Calculated properties

- Pt4SiGe (P-6m2, no. 187): DFT (r2SCAN) (remark: doubtful: it includes the strain energy of another functional's geometry) ΔEf -0.3 eV atom⁻¹
- platinic oxide, two-dimensional structure, biaxial in-plane strain ε = -0.8%: DFT (PBEsol) EA 5.2 eV
- rock-salt indium monoarsenide, +1.6% (111) biaxial strain: GFN1-xTB (tight binding) atomic volume 19 Å³ per atom [experiment: unstrained InAs (F-43m): volume = 27.79 Å³/atom (diffraction)]
- TaNbC2 (P4/mmm, no. 123), +1.5% [110] uniaxial strain: PET-OMat-S (machine-learned potential) (remark: without LO-TO splitting) highest optical phonon frequency at Γ 576 cm^-1
- Cd3HgS4 (P-43m, no. 215): Stillinger-Weber (force field) G_VRH 36.84 GPa, isotropic Young's modulus in the Voigt–Reuss–Hill (VRH) scheme 92.44 GPa, stiffness matrix element C11 103.2 GPa, stiffness matrix element C12 42.67 GPa, stiffness matrix element C44 42.00 GPa, VRH Poisson's ratio 0.255
- BaHgAs (P63/mmc): PET-OMAD-S (machine-learned potential) stiffness matrix element C11 47.16 GPa, stiffness matrix element C12 48.46 GPa, stiffness matrix element C13 26.39 GPa, stiffness matrix element C33 43.29 GPa, stiffness matrix element C44 20.44 GPa
- LaCu2 (P6/mmm): PW91 atomic volume 21 Å³ per atom [experiment: volume = 20.81 Å³/atom (diffraction)]
- CuPt-ordered Ga2PAs: MACE-MPA-0 (machine-learned potential) ΔEf -0.4 eV atom⁻¹
- In2GaP3 (Imm2, no. 44): GW (G0W0 from PBE) calculated E_gap 1.7 eV
- Pb2Ge5Si5 (P3m1), +0.8% biaxial strain in the (0001) plane: DFT (PBEsol) electronic DOS in a window of about ±0.4 eV centered on the Fermi energy 0.117 states/eV per atom, strain energy 1.279 meV atom⁻¹, mean biaxial stress (tension positive) 1.067 GPa
- NaGe3P3 (Pmc2_1, no. 26): DFT (PBEsol) hole eff. mass (directional harmonic avg.) 0.561 m_e
- SnGe9 (R3m, no. 160): SevenNet-0 (machine-learned potential) θD from elastic constants 161.5 K
- Hf3ZrN4 (Pm-3m, no. 221): DFT (PBEsol) ΔEf -2.0 eV atom⁻¹
- ScInAl2O6 (R3), +2% biaxial strain in the (11-20) plane: DFT (PBEsol) (remark: without LO-TO splitting) highest optical phonon frequency at Γ 662 cm^-1
- Sn3Ge4Te7 (C2/m, no. 12), +3% equibiaxial strain in (010), other strain components zero: DFT (r2SCAN) mean nearest-neighbor separation 2.989 Å, shortest center-to-vertex distance in the Ge coordination polyhedron 2.856 Å, distance from germanium to the furthest atom in its first coordination sphere 3.498 Å
- Zn2SSe (P-4m2, no. 115): Stillinger-Weber (force field) atomic volume 21 Å³ per atom
- zinc-blende SnGe: RPBE atomic volume 31 Å³ per atom
- HfZrSi2O8 (I-4m2): DFT (LDA) calculated minimum direct band gap 4.891 eV
- Sn3C2Ge (P3m1, no. 156): DFT (r2SCAN) atomic volume 20 Å³ per atom
- SnSi3O8 (C2/m, no. 12): DFT (PBE) hole eff. mass (directional harmonic avg.) 1.377 m_e
- Fe5Co2PdNi2 (P4/mmm, no. 123): PET-OMat-S (machine-learned potential) atomic volume 12 Å³ per atom
- Na3YCl6 (R-3): DFT (PBEsol) ΔEf -2.1 eV atom⁻¹
- niobium monophosphide (P-6m2, no. 187), -2.25% equibiaxial strain in (10-10), other strain components zero: DFT (PBEsol) lowest optical phonon frequency at Γ (imaginary shown as negative) 387.0 cm^-1
- w-boron nitride, -0.75% (0001) biaxial strain: B3PW91 calculated E_gap 7.0 eV [experiment: unstrained BN (phase not stated): band gap = 6.0 eV (indirect)]